r2SCAN+rVV10 run on PdH6C4O4 (space group P21/m), (20-1) surface finished: surface formation energy = 0.13 J m-2
GGA-PBEsol run on hexagonal B1 Mg3 N3 (space group P6₃/mmc) finished: incompressibility = 104 GPa
r²SCAN run on CaTi3Bi4 (space group Fmmm), (001) surface finished: workfunction = 3.33 eV
r²SCAN run on cubic Hf6 N1 Zn6 (space group Fd3̄m) finished: volume = 16.2 A^3/atom
r²SCAN run on tetragonal Cu1 In1 Mg2 S4 (space group I4̄2m) finished: incompressibility = 66 GPa
r²SCAN run on hexagonal Hf5 Pb3 (space group P6₃/mcm) finished: volumetric mass density = 13.84 g cm⁻³, formation energy with respect to competing phases = 20 meV/atom, energy of cohesion = 5.15 eV atom⁻¹, Fermi-level density of states = 0.54 per eV per atom
r2SCAN+rVV10 run on (102) tetragonal Cd1 Mg1 S4 Zn2 surface (space group I4̄), against: Si finished: ionisation energy I at the semilocal level = 6.46 eV, EA (semi-local DFT) = 3.84 eV
DFT-LDA run on CaRh2Ge2 (space group I4/mmm) finished: modulus of rigidity (G) = 65 GPa, modulus of elasticity in tension = 167 GPa
r2SCAN+rVV10 run on tetragonal Cs2 Hg6 S7 (space group P4₂nm) finished: incompressibility = 38 GPa
r²SCAN run on (011) orthorhombic O4 Rh2 Sr1 surface (space group Pmmn) finished: surface formation energy = 1.54 J m-2
r2SCAN+rVV10 run on trigonal Li13 Sn5 (space group P3̄m1) finished: volume = 17.8 A^3/atom; vs expt.: volume = 18.20 Å³/atom (diffraction)
r2SCAN+rVV10 run on rock-salt CdTe (space group Fm-3m), (100) surface finished: workfunction = 5.05 eV; vs expt.: CdTe (F-43m): work function = 5.7 eV (p-type)
r²SCAN run on (312̄) monoclinic Co4 Fe5 Ge1 surface (space group C2/m) finished: workfunction = 4.80 eV
r²SCAN run on (105) alpha-ThSi2-type LaGe₂ surface (space group I4₁/amd) finished: Ead of H using r²SCAN = 0.044 eV, r2SCAN Ead(CO) = -0.62 eV, E_ads(H) − E_ads(CO) (r²SCAN) = 0.66 eV
r2SCAN+rVV10 run on hexagonal K1 Sb1 Sn1 (space group P6₃mc) finished: volumetric mass density = 4.31 g cm⁻³, formation energy with respect to competing phases = -38 meV/atom, energy of cohesion = 2.82 eV atom⁻¹
r2SCAN+U+rVV10 run on trigonal Al2 Ni1 S4 (space group P3̄m1) finished: volumetric mass density = 2.93 g cm⁻³
r2SCAN+rVV10, against HSE06's band edges run on monoclinic O8 Pb2 Ti3 (space group C2/m), Ti-site Cr finished: donor level below the CBM = 2.55 eV, acceptor charge transition level referenced to the VBM = 1.00 eV, ionisation energy of the defect's deepest level with respect to the closer band edge = 1.00 eV
r²SCAN run on tetragonal Nb3 P1 (space group P4₂/n), NSP calculation finished: enthalpy of formation = -0.73 eV atom⁻¹
r²SCAN run on orthorhombic C2 Ge1 Zr4 (space group Cmcm) finished: elongation of the Wulff polyhedron = 1.09, equilibrium crystal shape (ECS) flatness = 1.014, largest {hkl} Wulff area fraction = 50 %, weighted surface energy γ̄ (Wulff shape) = 1.87 J m-2, 5 nm particle formation energy = -0.654 eV atom⁻¹, sphericity of the Wulff shape = 0.90
r²SCAN run on cubic Co2 Lu2 O7 (space group Fd3̄m) finished: magnetic moment = 0.00 μB per atom
r²SCAN run on ε-Ni₃N finished: volume = 9.6 A^3/atom
r2SCAN+rVV10 run on PrAlO3 (space group R-3c) finished: enthalpy of formation = -3.63 eV atom⁻¹
the Bethe-Salpeter equation (on r2SCAN's bands) run on In2TiO5 (space group Pnma), gap: HSE06 finished: Eb^BSE (lowest singlet exciton) = 0.175 eV, energy of the first bright exciton relative to the lowest singlet exciton = 136 meV, energy difference ΔE between the first non-dark singlet state and the lowest singlet state = 0.000 meV
r²SCAN run on MnP-type NiSi (space group Pnma), dilute solid solution of iridium finished: ΔH_sol(Ir) = -1.41 eV, enthalpy of dissolution per Ir atom at saturation = 0.09 eV, change in supercell volume due to one Ir atom = 5.5 Å3
r²SCAN run on tetragonal Rh4 Sr1 Zn8 (space group I4/mmm) finished: enthalpy of formation = -0.40 eV atom⁻¹
a fit to the RPA's screening (on r2SCAN's bands) run on trigonal Bi2 S5 Sr2 (space group P3̄m1) finished: reciprocal screening length = 1.21 Å⁻¹
r²SCAN run on trigonal Al2 Si2 Sr1 (space group P3̄m1) finished: enthalpy of formation = -0.36 eV atom⁻¹
r²SCAN run on (331) pyrochlore La₂Hf₂O₇ surface (remark: may be polar) finished: surface formation energy = 1.42 J m-2
r2SCAN+U run on Ba5V5O14 (space group P-3m1) finished: volume = 14.6 A^3/atom
an optimally tuned hybrid with spin-orbit coupling run on tetragonal Mg2 O8 Sr1 V2 (space group I4₁cd) finished: calculated band gap = 6.08 eV
r²SCAN run on (0001) rhombohedral Fe4 Mn1 Si2 V1 surface (space group R3̄m) finished: surface formation energy = 2.31 J m-2
r2SCAN+rVV10, against HSE06's band edges run on AgCu3In4Te8 (space group P1), interstitial Se finished: donor level below the CBM = 0.92 eV, ionisation energy of the defect's deepest level with respect to the closer band edge = 0.08 eV